Benchmark for Li2AgPb (F-43m)

Volume: calculated: rev-vdW-DF2 19.46 Å³/atom; GGA-PBEsol 18.2 Å³/atom; GGA-PBE 19.13 Å³/atom; RPBE+SOC 20.05 Å³/atom; PBEsol+D3(BJ) 17.07 Å³/atom; PET-OMat-S (machine-learned potential) 19.24 Å³/atom; PET-MAD-S 1.6 (machine-learned potential) 18.86 Å³/atom; PET-OMAD-S (machine-learned potential) 18.25 Å³/atom; r²SCAN 18.71 Å³/atom; SCAN 18.28 Å³/atom; LDA 17.41 Å³/atom; WC 18.47 Å³/atom | measured: 18.61 Å³/atom (diffraction)
Lattice constant a: calculated: GGA-PBE 6.739 Å; GGA-PBEsol 6.628 Å | measured: 6.678 Å (diffraction)